First-principles data

CaSiB2O6 [C2/c, no. 15] was studied in DFT-PBE, where its calculated band gap equals 5.73 eV. Within r2SCAN+rVV10, CsTaB2O6 [Cc, no. 9] is found to have a calculated band gap of 4.10 eV. LuS2 [P21/c, no. 14] was studied in DFT-r2SCAN, where its calculated band gap equals 0.75 eV. Nb4IrB4 [C2/m, no. 12] (spin-paired calculation) was studied in DFT-PBE, where its calculated band gap equals 0.00 eV. CsNaCdTe2 [I-4m2, no. 119] was studied in DD-RSH-CAM with spin-orbit coupling, where its calculated band gap equals 2.43 eV. B32 NaTl was studied in DFT-PBEsol, where its calculated band gap equals 0.00 eV. Within DFT-HSE06, LiRhGeO4 [Imma] is found to have a calculated band gap of 3.68 eV. Sr4CaO5 [R-3m, no. 166] was studied in DFT-HSE06, where its calculated band gap equals 4.83 eV. Ba2BiCuSe4 [Amm2, no. 38] was studied in r2SCAN+rVV10, where its calculated band gap equals 1.20 eV. K2SnF6 [Fm-3m, no. 225] was studied in PBE0, where its calculated band gap equals 8.76 eV. Cs3KFeSe3 [P31c, no. 159] was studied in DFT-HSE06, where its calculated band gap equals 3.01 eV. Within DFT-HSE06, ZrGeTe [P4/nmm] is found to have a calculated band gap of 0.00 eV. As measured, it has a band gap of 0 eV (tetragonal ZrSiS-type (PbFCl-type), metallic, no gap).